DFT results

cubic Cl6 Cs2 Pb1 in Fm3̄m, +2.4% isotropic strain within the (001) plane by PBEsol (remark: without LO-TO splitting) => highest optical phonon frequency at Γ 262 cm-1
cubic Ca1 F2 in Fm3̄m, +1.5% uniaxial deformation along [001], cell otherwise fixed by PET-MAD-S 1.6 (machine-learned potential) => strain energy 1.535 meV per atom, uniaxial stress (tension positive) 2.416 GPa
tetragonal Co1 Cu2 Mo1 in P4mm by PBEsol => lowest optical phonon frequency at Γ (imaginary shown as negative) 144.5 cm-1, ab-plane electron-phonon resistivity at 300 K 17.69 μΩ·cm, c-axis resistivity due to electron-phonon scattering at 300 K 31.44 μΩ·cm, electron-phonon coupling constant λ 0.376, electronic MFP λe (T = 300 K) 6.224 nm
Nowotny–Juza LiZnN by PBEsol (remark: without LO-TO splitting) => highest optical phonon frequency at Γ 480 cm-1
3C-Ag by optB86b-vdW (remark: doubtful) => density of electronic states g(E) within roughly 0.2 eV on either side of the Fermi level 0.267 states/eV per atom
tetragonal Al2 B1 Ga1 N4 in I4̄2m, -0.8% isotropic strain within the (100) plane by LDA => hole eff. mass (directional harmonic avg.) 0.624 mₑ
L12 YPt3 in Pm-3m, -1% biaxial strain in the (001) plane by PBEsol => ρ(300 K) 14 μΩ·cm
cubic antiperovskite Ca₃NSb by RPBE => CBM effective mass 0.18 mₑ
MgZnO2 in P4/mmm, +2.4% biaxial strain in the (110) plane by PET-MAD-S 1.6 (machine-learned potential) => directionally averaged lattice thermal conductivity κL at 300 K 11.41 W/(m·K), 300 K lattice thermal conductivity (LTC) transverse to the c axis 12.71 W/(m·K), κL,c(300 K) 8.809 W/(m·K), orientation-averaged phonon thermal conductivity at 300 K for isotopically pure material 11.61 W/(m·K)
cubic F4 K1 Na3 in Pm3̄m by PBEsol => elastic-constant Debye temperature TD 419.7 K
orthorhombic FeS₂, pressure: 15 GPa by PET-OMAD-S (machine-learned potential) => atomic volume 12 Å3/atom; vs measured: FeS2 (Pnnm) at ambient pressure: volume = 13.61 Å³/atom (diffraction)
W3Cu in Pm-3m by r²SCAN => ρ(300 K) 12 μΩ·cm
orthorhombic Ag1 Cu1 Sn2 in Pmm2 by PBEsol => formation energy per atom 0.1 eV atom⁻¹
rock salt PbS by PBEsol => VRH Poisson's ratio 0.268, aggregate compressional wave velocity VP 3.678 km/s, aggregate shear-wave velocity VS 2.072 km/s, elastic-constant Debye temperature TD 232.7 K; vs measured: Poisson's ratio = 0.28 (300 K, ultrasonic pulse-echo), longitudinal speed of sound = 3460 m/s (NaCl type), transverse speed of sound = 1900 m/s (300 K, ultrasonic pulse-echo), Debye temperature = 229 K (from elastic constants)
zinc blende ZnS, pressure: 2.5 GPa by PBE => atomic volume 20 Å3/atom; vs measured: ZnS (F-43m) at ambient pressure: volume = 19.84 Å³/atom (diffraction)
cubic Al1 Au2 Ti1 in Fm3̄m by LDA (remark: doubtful) => average band velocity magnitude at EF 4.269 10⁵ m/s